First-principles data

[r2SCAN+D3(BJ)] C16H24B2P2 (space group P-1, triclinic): atomic volume = 9.3 Å^3/atom [measured: volume = 9.55 Å³/atom (99 K, diffraction)]
[TPSS] Hf6IrGa2 (space group P-62m, hexagonal), P = 8 GPa: DOS within ~0.2 eV of EF = 0.954 states/eV per atom
[r2SCAN] LaY5Sb6 (space group C2/m, monoclinic), applied [100]–[010] shear of +4.5%: mean NN distance = 3.081 Å, min. Sb–1NN distance = 3.055 Å, distance from Sb to its farthest first-shell neighbor = 3.243 Å
[MACE-MPA-0 (machine-learned potential)] Ni6Mn5Fe (space group C2/m, monoclinic): atomic volume = 11.7 Å^3/atom
[LDA+SOC] La2CrCo3P4 (space group P-4m2, tetragonal): largest on-site spin moment = 2.144 μB, max. abs. orbital moment on a single atom = 0.025 μB
[EAM (force field)] Cu7PtAu (space group Imm2, orthorhombic): atomic volume = 12.5 Å^3/atom
[LDA] Cr2TiNbN4 (space group P2/m, monoclinic), FM configuration: net spin moment = 0.43 μB/atom
[PET-OMat-S (machine-learned potential)] Hf3RuCo2 (space group P-3m1) (remark: without LO-TO splitting): highest-frequency Γ mode without LO–TO splitting = 173 1/cm
[HSE06] MnHgBr2 (space group C2/m, monoclinic): largest on-site spin moment = 4.534 μB
[r2SCAN] SrHfO3 (space group R-3c): atomic volume = 13.7 Å^3/atom
[r2SCAN-L] TiMo4Ru (space group C2/m, monoclinic): DOS within ~0.2 eV of EF = 0.792 states/eV per atom
[PBEsol] CsTlCu2F4 (space group I222): formation energy = -1.59 eV atom⁻¹
[PBEsol] Ti2ScN (space group R-3m, rhombohedral): elastic Debye temperature θD = 498.0 K
[SG4] Rh2Pd3 (space group R-3m, rhombohedral), P = 2 GPa: atomic volume = 14.0 Å^3/atom
[rigid-ion Morse (force field)] Mg7MnO8 (space group P4/mmm, tetragonal): atomic volume = 9.7 Å^3/atom
[r2SCAN] Al4Se4TeS (space group Pmm2, orthorhombic), (100) in-plane biaxial strain of +3% (remark: doubtful): harmonic average of the effective mass of holes over crystal directions = 1.690 m_0
[PBEsol] CaY2ZrO6 (space group R3, rhombohedral), applied [0001]–[11-20] shear of +4.5%: strain energy = 5.453 meV per atom, shearing stress = 2.800 GPa
[SevenNet-0 (machine-learned potential)] Ga2NAs (space group R3m), +1.6% biaxial strain in the (0001) plane: strain energy = 3.747 meV per atom, average in-plane stress (tensile positive) = 2.110 GPa
[rev-vdW-DF2] Cl (space group Cmce, orthorhombic), +2.25% [100] uniaxial strain: average electron effective mass = 3.69 m_0
[WC] SnTe2 (space group P-3m1, trigonal): atomic volume = 30.1 Å^3/atom
[HSE06+D3] 2H-WS2: atomic volume = 18.0 Å^3/atom [measured: volume = 17.68 Å³/atom (diffraction)]
[r2SCAN+rVV10] Nb5CoZn4 (space group P4/mmm), on the lattice of Hf5CoZn4: theoretical band gap Eg = 0.00 eV
[MACE-MPA-0 (machine-learned potential)] Zr2N2Te (space group P-3m1, trigonal), +1.5% [11-20] uniaxial strain: strain energy = 1.868 meV per atom, σ (uniaxial, tension positive) = 2.359 GPa
[HSEsol] Sr2MnO3 (space group C2/c), +2% biaxial strain in the (001) plane (remark: not the ground state): largest on-site spin moment = 4.374 μB
[PET-OMat-S (machine-learned potential)] In2Al4Sb3As3 (space group P3m1, trigonal): lowest zone-center optical phonon frequency (negative if imaginary) = 24.46 1/cm
[LDA] La2Ag3Al4Ge (space group P-4m2, tetragonal) (remark: doubtful: it includes the strain energy of another functional's geometry): formation energy = -0.44 eV atom⁻¹
[B3PW91] Sb2STe2 (space group P2/m, monoclinic), +1% [010] uniaxial strain: theoretical band gap Eg = 0.84 eV
[MACE-MPA-0 (machine-learned potential)] NbRh2 (space group I4/mmm): G_VRH = 74.20 GPa, Young's modulus E in the Hill approximation = 200.0 GPa, elastic tensor component C11 = 309.0 GPa, elastic tensor component C12 = 126.7 GPa, elastic tensor component C13 = 192.7 GPa, elastic tensor component C33 = 361.5 GPa
[HSE12s] K2VCl3F (space group Immm, orthorhombic), antiferromagnetic order between adjacent (001) planes: net spin moment = 0.00 μB/atom
[r2SCAN] Sr3PbH2 (space group Cmcm), on the lattice of Ca3PbH2: bulk modulus B = 60 GPa
[WC] BaSr2ZnTe4 (space group P2/m): theoretical direct band gap = 0.360 eV
[PBEsol] CuCrCl3Br (space group P1) (remark: not the ground state): atomic volume = 24.8 Å^3/atom